Simulation summary

compound	experiment	theory	B_0 [GPa]
chalcopyrite ZGP	bulk modulus = 79 GPa (energy-dispersive x-ray diffraction in a diamond anvil cell)	vdW-DF-cx	81
antiferroelectric potassium cyanide	KCN (cubic, Fm-3m): bulk modulus = 14.3 GPa (single crystal, 298 K, derived from single-crystal elastic constants)	AM05	14
zircon (ZrSiO₄)	bulk modulus = 229.3 GPa (single crystal, 295 K, Voigt-Reuss-Hill average of measured adiabatic elastic constants)	vdW-DF2	194
413 MAX phase AlN₃Ti₄	bulk modulus = 216 GPa (MAX phase)	OFR2	214